DFT results

c-boron arsenide, +3.38% shear deformation between [110] and [001] | GW (G0W0@PBE) | calculated min. direct gap 3.647 eV [experiment: unstrained BAs (zinc blende, F-43m): smallest direct gap 4.12 eV (300 K, spectroscopic ellipsometry)]
Ba4Hf2O12TiZr (I4mm) | r2SCAN meta-GGA | calculated band gap 3.12 eV
Ru3Rh (P-6m2) | DFT (PBE) | Debye temperature derived from elastic moduli 510.1 K
BiHgPZn2 (P4mm) | PBE+D3(BJ) | formation energy from the elements 0.13 eV per atom
Ga2O6SrZr (R32) | PBE0@PBE | calculated min. direct gap 5.849 eV
GaInSe2, sheet, uniaxially strained by +2% along a shortest lattice vector | HSE06@PBE | calculated band gap 2.28 eV
Mo4SSe5Te2 (Pm), -1.5% strain applied along the [010] axis | DFT-LDA | calculated min. direct gap 0.961 eV
Bi5SbSeTe8, sheet | DFT (PBEsol) | IP 5.28 eV
L21 AlFe2Mn | DFT-LDA (remark: not the ground state) | magnetization M 0.50 Bohr magnetons per atom [experiment: saturation moment per atom 0.33 μB (spontaneous magnetisation)]
defect chalcopyrite manganese thiogallate | PET-OMat-S (machine-learned potential) | volume per atom 22.3 Å3/atom [experiment: MnGa2S4 (C2/c): volume 20.77 Å³/atom (diffraction)]
O4Sn3Zn (P4mm) | PBE+D3(BJ) | volume per atom 17.2 Å3/atom
Al2C2La3Ti3 (P4mm) | PET-OMat-S (machine-learned potential) (remark: without LO-TO splitting) | maximum zone-center phonon frequency (no LO-TO splitting) 647 cm^-1
6H-silicon carbide, P63mc starting geometry (form 2) | PET-OMat-S (machine-learned potential) | ΔE relative to P3m1 -539.5 meV/atom
F4H3K (R-3c), +3% strain applied along the [1-100] axis | DFT-LDA (remark: doubtful: it relaxed to a cell whose proportions differ from the given one's by over 8%) | calculated band gap 7.42 eV
cubic rubidium hexabromostannate, (110)-plane biaxial strain: +3%, cell clamped out of plane | DFT (PBEsol) (remark: without LO-TO splitting) | maximum zone-center phonon frequency (no LO-TO splitting) 208 cm^-1
N2NbV (P-6m2) | r2SCAN meta-GGA | D(E) averaged from about 0.4 eV below to about 0.4 eV above EF 0.141 states/eV per atom
NaMnO2 (P-1) | MACE-MPA-0 (machine-learned potential) | volume per atom 11.5 Å3/atom [experiment: NaMnO2 (C2/m): volume 10.70 Å³/atom (diffraction)]
NbO8Ti2W (Immm), +4.5% strain applied along the [100] axis | CHGNet 0.3.0 (machine-learned potential) | elastic strain energy 10.68 meV/atom | uniaxial stress σ (positive in tension) 6.456 GPa
AlB5N5P (P3m1) | GFN1-xTB (tight binding) | D(E) averaged from about 0.4 eV below to about 0.4 eV above EF 0.161 states/eV per atom
Ga2InN3 (P3m1), -1.2% strain applied along the [1-100] axis | DFT (PBEsol) | directionally averaged hole effective mass (harmonic mean) 0.203 m0 | elastic strain energy 1.273 meV/atom | uniaxial stress σ (positive in tension) -2.558 GPa
Na4Mn4PAs3 (Pmm2) | DFT (PBE) | magnetization M 0.53 Bohr magnetons per atom
tetragonal As2BaNi2 (I4/mmm), +2% axial strain along [001] at fixed cross-section | MACE-MPA-0 (machine-learned potential) | elastic strain energy 1.506 meV/atom | uniaxial stress σ (positive in tension) 1.092 GPa
In2Te5 (I4/m), +1.5% uniaxial strain along [001] | DFT (PBEsol) | mean transverse strain ε_trans -0.249 %
YGe2NbO8 (I-4), -2% uniaxial strain along [100] | DFT (PBEsol) (remark: doubtful: the k-points may have missed a band edge, or a crossing of bands) | electron band mass 1.98 m0